Computed values

r²SCAN predicts that the neutral point defect Vac_Ta in M'-YTaO4 (P2/c) (24-atom host supercell) has a theoretical largest energy gap near the Fermi level of 2.575 eV and a theoretical energy separation between the highest filled and lowest empty states of 0.051 eV. In the lab, YTaO4 (P2/c) shows an optical gap of 5.1 eV (at an unstated temperature, from absorption and luminescence, on a powder). rVV10 predicts that the neutral point defect Vac_S (site 2 of 3) in Mo2S3Te (P3m1) (24-atom host supercell) (remark: doubtful) has a net spin magnetic moment per cell of 0.124 Bohr magnetons and a maximum atom-resolved spin moment of 0.033 Bohr magnetons. GGA-PBEsol predicts that the neutral point defect Vac_Sb (site 1 of 5) in Ga3In2Sb5 (R3m) (30-atom host supercell) has an electronic DOS in a window of about ±0.4 eV centered on the Fermi energy of 0.200 states/eV per atom. DFT-LDA predicts that a neutral Sb-on-Bi antisite in In2SbBi (R3m) (under +0.8% of biaxial strain in the (0001) plane ({111} on the underlying cubic axes), 28-atom cell, from the pure elements) (remark: doubtful: it includes the strain energy of another functional's geometry) has an E_form of -0.2 eV. GGA-PBEsol gives a VW2Si6(001) slab (Immm) (9.5 Å thick layer) a mean nearest-neighbour distance of 2.537 angstrom, an extent of the slab's atomic coordinates along the surface normal of 7.799 angstrom and a minimum interatomic distance of 2.499 angstrom. SevenNet-0+D3(BJ) (machine-learned potential) predicts that the neutral point defect Vac_O in cristobalite-type BPO4 (relative to the pure elements, supercell of 30 atoms) has an E_form of 5.0 eV. MACE-MPA-0 (machine-learned potential) gives AlTaO4 (I-4m2) a volume of 12 Å³ per atom. Measurements on AlTaO4 (C2/m) find a volume of 11.73 Å³/atom (diffraction). DFT-LDA predicts that the (100) surface of Ga2Al3As5 (Imm2) (4.1 Å film) (remark: doubtful: the k-points may have missed a band edge, or a crossing of bands) has an electron affinity of 3.9 eV. r2SCAN+D3(BJ)-ATM gives Hf2ZrTiO8 (Pm) a theoretical largest energy gap near the Fermi level of 3.459 eV and a theoretical energy separation between the highest filled and lowest empty states of 3.459 eV. GGA-PBEsol predicts that the neutral point defect Vac_Ga (site 3 of 5) in InGa5P2As4 (P3m1) (36-atom host supercell) has a mean radial displacement of the defect's first coordination shell (positive outward) of -0.573 angstrom and a largest atomic shift in the host crystal of 2.102 angstrom. GGA-PBE predicts that N substituting for O (site 2 of 3) in thortveitite-type Cd2As2O7 (C2/m) (1 in 21) has an energy of substitution of 4.4 eV. rev-vdW-DF2 predicts that C (R-3m) has a cell parameter a of 2.465 angstrom, a lattice parameter c of 20.55 angstrom, a ρ_calc of 2.213 g/cm3, a mean nearest-neighbour distance of 1.423 angstrom and a mean interlayer spacing ⟨d⟩ of 3.424 angstrom. In the lab, C (phase not stated) shows a density of 3.5 g/cm³ (293 K, higher of two allotrope values).